{"compound": "proustite silver orthothioarsenite", "system": "-2.4% (0001) biaxial strain", "method": "DFT (PBE)", "harmonic mean of the directional hole effective masses [mₑ]": 0.647, "elastic strain energy [meV/atom]": 2.477, "average in-plane stress (tensile positive) [GPa]": -0.754}
{"compound": "V2HfSi3C6", "space_group": "P31m", "method": "RPBE", "DOS within ~0.4 eV of EF [states/eV per atom]": 0.442}
{"compound": "rocksalt barium monosulfide", "space_group": "Fm-3m", "system": "+2% strain along the [110] axis, no transverse cell relaxation", "method": "DFT (PBEsol)", "elastic strain energy [meV/atom]": 2.696, "uniaxial normal stress (compression negative) [GPa]": 1.513}
{"compound": "rutile chromium(IV) oxide", "method": "DFT (LDA)", "total magnetic moment per atom [μB/atom]": 0.67, "experiment": "saturation moment per atom 0.677 μB"}
{"compound": "ordered WGe0.5Si1.5", "space_group": "Amm2", "system": "+1.5% (100) biaxial strain", "method": "DFT (PBE)", "DOS within ~0.2 eV of EF [states/eV per atom]": 0.156, "elastic strain energy [meV/atom]": 10.00, "average in-plane stress (tensile positive) [GPa]": 7.159}
{"compound": "ordered AlAs0.5Sb0.5", "space_group": "P3m1", "method": "DFT (PBEsol)", "remark": "doubtful: the gap is so narrow that the bands may be inverted", "harmonic mean of the directional hole effective masses [mₑ]": 0.222}
{"compound": "Ga4InAlP4As2", "space_group": "Cm", "system": "under biaxial strain of +2% in the (100) plane, other dimensions fixed", "method": "PBE+D4", "harmonic mean of the directional hole effective masses [mₑ]": 0.168}
{"compound": "AlSc3Y4N8", "space_group": "P2/m", "method": "PET-OMat-S (machine-learned potential)", "GH [GPa]": 111.2, "VRH Young's modulus [GPa]": 273.4, "νH": 0.230, "longitudinal acoustic velocity (polycrystalline average) [km s⁻¹]": 7.868, "polycrystalline transverse sound velocity [km s⁻¹]": 4.662, "Debye temperature derived from elastic moduli [K]": 657.6}
{"compound": "Pt4BC", "space_group": "I4/mmm", "method": "TPSS", "DOS within ~0.2 eV of EF [states/eV per atom]": 0.316}
{"compound": "SrZrPd4Ga4", "space_group": "P4mm", "method": "DFT (PBE)", "ΔHf [eV per atom]": -0.61}
{"compound": "HfPtS2Se2", "space_group": "P3m1", "method": "r2SCAN+D3(BJ)", "harmonic mean of the directional hole effective masses [mₑ]": 1.490}
{"compound": "WTaSSe3", "space_group": "Pm", "system": "+3% [100] uniaxial strain", "method": "TPSS", "DOS within ~0.4 eV of EF [states/eV per atom]": 0.322}
{"compound": "Ru6MoTi", "space_group": "P-6m2", "system": "under biaxial strain of +1.6% in the (11-20) plane, other dimensions fixed", "method": "DFT (PBEsol)", "DOS within ~0.2 eV of EF [states/eV per atom]": 1.314, "elastic strain energy [meV/atom]": 13.85, "average in-plane stress (tensile positive) [GPa]": 10.06}
{"compound": "h-Al2Ti", "method": "PET-OMAD-S (machine-learned potential)", "remark": "without LO-TO splitting", "highest-frequency Γ mode without LO–TO splitting [cm⁻¹]": 346}
{"compound": "Ru3MoTa2Si3", "space_group": "Amm2", "method": "PET-OMAD-S (machine-learned potential)", "volume [A^3/atom]": 14.2}
{"compound": "Cu2SbPSe6", "system": "sheet", "method": "DFT (r2SCAN)", "remark": "doubtful", "electron work function [eV]": 4.90}
{"compound": "monoclinic InGaO3", "space_group": "C2/m", "system": "at 10 GPa", "method": "HSE06@PBE", "calculated direct band gap [eV]": 3.575, "experiment": "InGaO3 (β-Ga2O3 type, C2/m) at ambient pressure: band gap 3.3 eV (approximate)"}
{"compound": "ordered Si0.5Ge0.5", "space_group": "P63/mmc", "method": "DFT (PBE)", "ΔHf [eV per atom]": 0.35}
{"compound": "ordered In0.25Al0.75N", "space_group": "P3m1", "system": "-1.2% [0001] uniaxial strain", "method": "LAK", "calculated direct band gap [eV]": 2.251}
{"compound": "MoWSSe3", "space_group": "P3m1", "system": "+2% (0001) biaxial strain", "method": "GFN1-xTB (tight binding)", "elastic strain energy [meV/atom]": 8.457, "average in-plane stress (tensile positive) [GPa]": 3.483}
{"compound": "platinum dialuminide", "space_group": "I4/mmm", "system": "lattice parameters set to CoAl2 values", "method": "EAM (force field)", "second-order elastic constant C11 [GPa]": 94.92, "second-order elastic constant C12 [GPa]": 140.5, "second-order elastic constant C13 [GPa]": 120.5, "second-order elastic constant C33 [GPa]": 221.5, "second-order elastic constant C44 [GPa]": 40.42}
{"compound": "Ga2B3P5", "space_group": "Imm2", "method": "MACE-MPA-0 (machine-learned potential)", "GH [GPa]": 53.89, "VRH Young's modulus [GPa]": 137.5, "νH": 0.276, "empirical Vickers hardness estimate [GPa]": 8.137, "longitudinal acoustic velocity (polycrystalline average) [km s⁻¹]": 6.847, "polycrystalline transverse sound velocity [km s⁻¹]": 3.809}
{"compound": "2H-tungsten(IV) selenide", "system": "+1% (0001) biaxial strain", "method": "PET-OMat-S+D3(BJ) (machine-learned potential)", "volume [A^3/atom]": 20.3, "experiment": "unstrained WSe2 (P63/mmc): volume 20.26 Å³/atom (diffraction)"}
{"compound": "ordered In0.75Al0.25N", "space_group": "Pm", "system": "-1% [100] uniaxial strain", "method": "DFT (LDA)", "conduction-band effective mass [mₑ]": 0.08}
{"compound": "BiSbTe3", "system": "2D slab, uniaxial strain of -1.5% in the sheet plane, transverse to the shortest primitive vector", "method": "DFT (PBEsol)", "resulting in-plane strain in the transverse direction [%]": 0.411}
{"compound": "3R-MoSSe", "method": "PBE+D3(BJ)", "calculated direct band gap [eV]": 1.670}
{"compound": "MgHgSe2", "space_group": "P3m1", "method": "MACE-MPA-0 (machine-learned potential)", "second-order elastic constant C44 [GPa]": 13.66, "νH": 0.342, "longitudinal acoustic velocity (polycrystalline average) [km s⁻¹]": 3.378, "polycrystalline transverse sound velocity [km s⁻¹]": 1.656, "Debye temperature derived from elastic moduli [K]": 180.1}
{"compound": "HfWO4", "space_group": "Pc", "method": "DFT (PBEsol)", "DOS within ~0.4 eV of EF [states/eV per atom]": 0.363}
{"compound": "ordered In0.5Ga0.5N", "space_group": "P3m1", "method": "GFN1-xTB (tight binding)", "remark": "without LO-TO splitting", "highest-frequency Γ mode without LO–TO splitting [cm⁻¹]": 466}
{"compound": "SnW3S6Se2", "space_group": "Pm", "system": "+1% (001) biaxial strain", "method": "GFN1-xTB (tight binding)", "calculated band gap [eV]": 0.00}
{"compound": "SnGe2Si3N8", "space_group": "Pm", "system": "+2% uniaxial strain along [001], other dimensions held", "method": "PET-OMat-S (machine-learned potential)", "elastic strain energy [meV/atom]": 4.323, "uniaxial normal stress (compression negative) [GPa]": 5.587}
{"compound": "ZnCa3O4", "space_group": "P-6m2", "method": "DFT (LDA)", "volume [A^3/atom]": 14.4}